First-principles data

crystal  symmetry  case  method  remark  atomic volume [A^3/atom]  measured
CuInSe2  Pmm2  -  PBEsol  -  25  CuInSe2 (I-42d): volume 24.29 Å³/atom (diffraction)
Ga2BAs3  P3m1  -  CHGNet 0.3.0 (machine-learned potential)  -  20  -
Ga3Al2NAs4  R3m  -  PBE  -  21  -
MnZn  Pm-3m  -  PBEsol  -  13  volume 14.47 Å³/atom (diffraction)
inverse perovskite Ba3PbO  Pm-3m  -  PBE+D3(BJ)  -  33  volume 32.54 Å³/atom (diffraction)
Mo2PtAg  Pmm2  -  EAM (force field)  -  17  -
Fe5NiO8  R-3m  -  PBEsol  not the ground state  10  -
ZrTiSi4  F222  +0.8% biaxial strain in the (010) plane  r2SCAN  -  16  -
SnGe7C4  P3m1  -  PET-MAD-S 1.6 (machine-learned potential)  -  16  -
Al3BN4  P-43m  +3.6% biaxial strain in the (001) plane  PET-OMat-S (machine-learned potential)  -  10  -
Sc3PbC  Pm-3m  -  PBEsol  -  18  -
CoRu3Si4  Pm  +1.5% uniaxial strain along [100]  PBE  -  13  -